Computed values

At the PBEsol level, the (10-10) surface of Zr3Ni4Si2 (P-62m) (5.4 Å film) shows a work function of 3.69 eV. At the HSE06 level, the (0001) surface of rhombohedral Ni3Se2 (R32) (14.2 Å film) shows a calculated band gap of 0.00 eV. According to r2SCAN+rVV10, Mn₂FeSn (110) (F-43m) (8.4 Å film) has a density of states within about 0.2 eV of the Fermi level of 0.598 states/eV per atom, a spin polarisation near the Fermi level of -33.28 % and a largest spin moment on one atom of 4.115 μB. At the PBEsol+DMFT level, the (100) surface of YMn2B2 (I4/mmm) (5.1 Å film) shows a largest lasting moment of a d shell in the paramagnet of 2.881 μB and a largest instantaneous moment of a d shell of 3.199 μB. At the PBEsol level, S replacing O (next to 1 Ir) in Ba₂IrO₄ (I4/mmm) (1 in 20) shows a substitution energy of 2.05 eV. According to N12, a neutral Ag interstitial in AgCuF6 (P312) (24-atom cell) has a net spin moment of the cell of 1.004 μB and a largest spin moment on one atom of 0.493 μB. At the HISS level, Sr₂ZnPAs (P2₁/m) shows a calculated band gap of 1.47 eV. At the vdW-DF3-opt1 level, the (001) surface of V2Mo5 (C2/m) (13.6 Å film) (remark: doubtful: it includes the strain energy of another functional's geometry) shows a surface energy of 3.54 J/m2. At the HSE06 level, ordered Cs₀.₅Rb₀.₅BrF (110) (I4mm) (11.8 Å film) shows an ionization energy of 6.63 eV. According to r2SCAN-L, a neutral C antisite on the N site (site 2 of 2) in Zr₈Ge₂C₃N₃ (P-3m1) (48-atom cell) has a density of states within about 0.4 eV of the Fermi level of 0.298 states/eV per atom. According to SevenNet-0 (machine-learned potential), a neutral Ti vacancy in Ti2AlO (P63/mmc) (32-atom cell, from the pure elements) has a defect formation energy of 0.91 eV. According to HSE12s, Pt replacing Ni in CoNi₂Cu₃Al₆ (Cmmm) (1 in 4) has a density of states within about 0.4 eV of the Fermi level of 0.185 states/eV per atom and a spin polarisation near the Fermi level of -17.31 %. According to r2SCAN, AlB₂PAs₂ (100) (Imm2) (3.5 Å film) has a mean distance to the nearest neighbour of 1.997 Å, a distance between the film's outermost nuclei of 2.068 Å and a shortest distance between two atoms of 1.910 Å. At the PET-OMat-S+D3(BJ) (machine-learned potential) level, Ge replacing Tl in Li₂AgTlCl₆ (R3) (1 in 4) shows a substitution energy of -0.03 eV. According to HSE06, Sc₃Fe₈Ga (R3m) has a density of states within about 0.4 eV of the Fermi level of 0.457 states/eV per atom, a spin polarisation near the Fermi level of -41.82 % and a largest spin moment on one atom of 3.037 μB. According to r2SCAN, Y₂Ga₂Se (C2/m) has a volume of 22.3 Å³/atom. At the HSEsol level, Sb substituting for Si (site 4 of 5) in Ta3Si5C8 (Pm) (1 in 10) shows a density of states within about 0.4 eV of the Fermi level of 0.226 states/eV per atom. According to r2SCAN, CuFe₂S₃ (010) (Pnma) (14.4 Å film) has a surface energy of 0.72 J/m2. At the HSE06 level, ScTi₃ (001) (Pmmn) (10.4 Å film) shows a work function of 3.34 eV. At the M11-L level, Li substituting for Mg in Mg4NiCu (P4/mcc) (12.5% Li) shows a density of states within about 0.4 eV of the Fermi level of 0.390 states/eV per atom. According to PBEsol+DMFT, Mn replacing Fe (site 1 of 2) in Sr₂LaFe₃O₉ (P-3m1) (1 in 9) has a largest lasting moment of a d shell in the paramagnet of 4.016 μB and a largest instantaneous moment of a d shell of 4.139 μB. At the HSE06 level, CuZnAs (0001) (P-3m1) (7.2 Å film) (remark: doubtful: it includes the strain energy of another functional's geometry) shows a surface energy of 0.49 J/m2. According to M06-2X, Ag₂CdSnTe₂SSe (P1) has a median energy of the optical transitions of 7.583 eV. According to PET-OMat-S (machine-learned potential), ZnSnPSb (Cc) has an energy of formation of -0.11 eV/atom. According to r2SCAN, Co replacing Cu in CsCu₄S₃ (P4/mmm) (1 in 16) has a substitution energy of -0.06 eV. According to r2SCAN, SrRuSi₂ (P2₁/m) has a volume of 19.3 Å³/atom. At the r2SCAN level, CaZnGe (11-20) (P6₃/mmc) (8.5 Å film) shows a mean distance to the nearest neighbour of 2.615 Å, a distance between the film's outermost nuclei of 6.570 Å and a shortest distance between two atoms of 2.360 Å. At the PET-OMAD-S (machine-learned potential) level, Nb4C2SiGe (P-6m2) shows a lowest optical phonon at the zone centre (negative if imaginary) of 100.9 cm⁻¹. At the HSE12s level, Sc₂Cr₂CSi₂ (C2/m) shows a density of states within about 0.2 eV of the Fermi level of 0.212 states/eV per atom. Measurements on NaHF2 (R-3m) find a volume of 11.98 Å³/atom (diffraction). According to r2SCAN, NaHF₂ (Pnnm) has a volume of 10.7 Å³/atom. At the PBEsol+DMFT level, Se replacing S (4-fold site) in Ta₉Ni₂S₆ (P-62m) (16.7% Se) shows a largest lasting moment of a d shell in the paramagnet of 0.058 μB and a largest instantaneous moment of a d shell of 1.091 μB. According to PBEsol, the (110) surface of ScRhCoIn (F-43m) (4.4 Å film) has a density of states within about 0.2 eV of the Fermi level of 0.969 states/eV per atom.